Simulation summary

crystal; space group; system; theory; remark; result; experimental value
Pb2SSe; R-3m; +4.5% biaxial strain in the (0001) plane; PET-MAD-S 1.6 (machine-learned potential); without LO-TO splitting; highest Γ-point phonon frequency 175 cm^-1; -
zinc-blende ZnSe; F-43m; -; PET-MAD-S 1.6 (machine-learned potential); without LO-TO splitting; highest Γ-point phonon frequency 209 cm^-1; highest zone-centre phonon = 205 cm⁻¹ (zinc blende, powder, 300 K, Raman scattering)
MnCoNi6; P4/mmm; -; PBE; -; net spin moment 1.14 μ_B/atom; -
Ba2SrTi3O9; P4mm; -; r2SCAN; -; ΔH_f -3.42 eV atom⁻¹; -
Hf3ZrO8; Amm2; -; PBEsol; -; electron band mass 0.85 m₀; -
HfWCN; P3m1; -; PET-OMat-S (machine-learned potential); -; "elastic stiffness constant C44 150.3 GPa; Hill-averaged Poisson ratio 0.233; polycrystalline longitudinal sound velocity 6.255 km/s; isotropic aggregate V_S 3.689 km/s; Θ_D (elastic) 542.4 K"; -
CdHgZn2S4; P3m1; -; Stillinger-Weber (force field); -; lowest optical phonon frequency at Γ (imaginary shown as negative) 45.47 cm^-1; -
La2RuAlO6; R-3; -; SevenNet-l3i5 (machine-learned potential); without LO-TO splitting; highest Γ-point phonon frequency 718 cm^-1; -